Computed values

monoclinic AlY3O6 [Cm, monoclinic]; DFT-r2SCAN (remark: doubtful: it includes the strain energy of another functional's geometry); ΔEf -3.5 eV per atom
NaCl-type LiBr; PBE0@PBE; calculated minimum direct energy gap 7.072 eV [measured: band gap 7.95 eV (NaCl structure)]
orthorhombic Ni3Co2Si10 [Immm, orthorhombic], +2% biaxial strain in the (001) plane, other dimensions held; DFT-PBEsol; calculated band gap 0.0 eV
tetragonal MnCaO3 [I4/mcm, tetragonal]; DFT-PBE; mean atomic volume 11 Å3/atom
orthorhombic TiSrO3 [Amm2, orthorhombic]; MACE-MPA-0 (machine-learned potential); mean atomic volume 12 Å3/atom [measured: TiSrO3 (Pm-3m): volume 11.91 Å³/atom (diffraction)]
cubic perovskite RuSrO3; MS2; N(E) within ~0.2 eV of EF 0.235 states/eV per atom; degree of spin polarisation around EF -73.24 %; maximum local spin moment 1.364 μB [measured: RuSrO3 (perovskite, Pnma): ordered moment 1.4 μB (for Ru, neutron diffraction)]
rhombohedral ordered SnS1.75Se0.25 [R3m, rhombohedral]; MACE-MPA-0+D3(BJ) (machine-learned potential); VRH shear modulus G 29.11 GPa; Hill-averaged Young's modulus 73.55 GPa; second-order elastic constant C11 92.74 GPa; second-order elastic constant C12 30.74 GPa; second-order elastic constant C13 28.29 GPa; second-order elastic constant C33 106.3 GPa
rhombohedral Ni3Pd4 [R-3m, rhombohedral]; r²SCAN+rVV10; N(E) within ~0.2 eV of EF 0.903 states/eV per atom; degree of spin polarisation around EF -67.26 %; maximum local spin moment 1.126 μB
tetragonal Hf2CN [P4/mmm, tetragonal], -0.8% biaxial strain in the (001) plane; PET-MAD-S 1.6 (machine-learned potential) (remark: without LO-TO splitting); ω_max(Γ) 530 cm⁻¹
trigonal InBN2 [P3m1, trigonal]; DFT (LDA); calculated minimum direct energy gap 0.928 eV
BC2P [P2221], -3.6% uniaxial strain along [100], other dimensions held; DFT-PBE; mean nearest-neighbor separation 1.690 angstrom; d_min(C–first shell) 1.637 angstrom; distance from C to its farthest first-shell neighbor 1.823 angstrom
Heusler SnFe2Ti, -1% biaxial strain in the (001) plane; DFT-PBEsol (remark: without LO-TO splitting); ω_max(Γ) 281 cm⁻¹
tetragonal Sn4HgS5 [I4/mmm, tetragonal]; DFT-PBEsol; N(E) within ~0.2 eV of EF 0.229 states/eV per atom
rhombohedral ordered Si0.5Ge0.5 [R-3m, rhombohedral]; DFT-PBEsol; electron effective mass m* 0.26 m₀
MoS2, 2D sheet, +4.5% biaxial strain in its plane; DFT-HSE06; electron affinity 4.8 eV
orthorhombic V3NbO8 [Cmmm, orthorhombic]; DFT-r2SCAN (remark: doubtful: it includes the strain energy of another functional's geometry); ΔEf -2.7 eV per atom
Cs4BiNbBr12 [R-3m], on the lattice of Cs4BiNbI12; DFT-r2SCAN; orientationally averaged effective hole mass (harmonic average) 3.382 m₀
Ge5C3 [P-43m], -1% uniaxial strain along [001]; PET-OMat-S (machine-learned potential); mean atomic volume 15 Å3/atom
1T-VTe2 [P-3m1, trigonal]; SevenNet-0 (machine-learned potential); mean atomic volume 27 Å3/atom [measured: VTe2 (C2/m): volume 24.47 Å³/atom (diffraction)]
tetragonal SnCdCs2Br2Cl4 [I4/mmm, tetragonal]; DFT-r2SCAN; mass per unit volume 3.965 g/cm³; mean nearest-neighbor separation 2.917 angstrom; cell parameter a 7.667 angstrom; length of lattice vector c 11.38 angstrom; mean Cd-site bond distance (CN = 6) 2.679 angstrom
MoPI [P-6m2]; rev-vdW-DF2; cell parameter a 3.402 angstrom; length of lattice vector c 12.38 angstrom; mass per unit volume 6.795 g/cm³; mean nearest-neighbor separation 2.621 angstrom; d_min(I–first shell) 2.804 angstrom; distance from I to its farthest first-shell neighbor 2.804 angstrom
orthorhombic SnNiCuAg [Pmm2, orthorhombic], +1.5% uniaxial strain along [001]; DFT-PBE; distance from Cu to its farthest first-shell neighbor 3.079 angstrom; avg. transverse strain εT -0.487 %
monoclinic SnVTe4 [P2/m, monoclinic]; PBE+D3(BJ); mass per unit volume 6.832 g/cm³; mean nearest-neighbor separation 2.734 angstrom; cell parameter a 6.023 angstrom; b-axis lattice constant 3.744 angstrom; length of lattice vector c 7.360 angstrom; lattice angle β of the conventional cell 95.05 degrees
tetragonal SnCdO2 [P4/nmm, tetragonal], at 1 GPa; rVV10; orientationally averaged effective hole mass (harmonic average) 0.848 m₀
alpha-PbCsBr3, +1.2% uniaxial strain along [110]; CHGNet 0.3.0 (machine-learned potential); strain energy 0.111 meV/atom; uniaxial tensile stress (negative in compression) 0.064 GPa
monoclinic Mo3WSe2Te6 [Pm, monoclinic], -0.5% biaxial strain in the (001) plane; HSE06@PBE; calculated minimum direct energy gap 1.261 eV
tetragonal NbScSr2O6 [P4/mmm, tetragonal]; DFT-HSE06; calculated band gap 2.0 eV
GaAlAsBi [R3m], +1% biaxial strain in the (11-20) plane, other dimensions held; PET-OMAD-S (machine-learned potential); strain energy 1.935 meV/atom; average of the two in-plane principal stresses (tension taken as positive) 1.105 GPa
monoclinic Hf2GeSiO8 [Pm, monoclinic]; MACE-MPA-0 (machine-learned potential); min. optical phonon freq. at Γ (imag. as negative) 91.94 cm⁻¹
SnSe, sheet; HSE03 (remark: doubtful: the k-points may have missed a band edge, or a crossing of bands); calculated band gap 1.1 eV
orthorhombic CoCuBaAs2 [F222, orthorhombic]; DFT (LDA); net magnetic moment μ 0.0 Bohr magnetons per atom
alpha-Si3N4 [P31c, trigonal], +1.5% biaxial strain in the (0001) plane; DFT-PBE; electron effective mass m* 0.74 m₀ [measured: Si3N4 (amorphous): electron mass 0.5 m_e (film, approximate value)]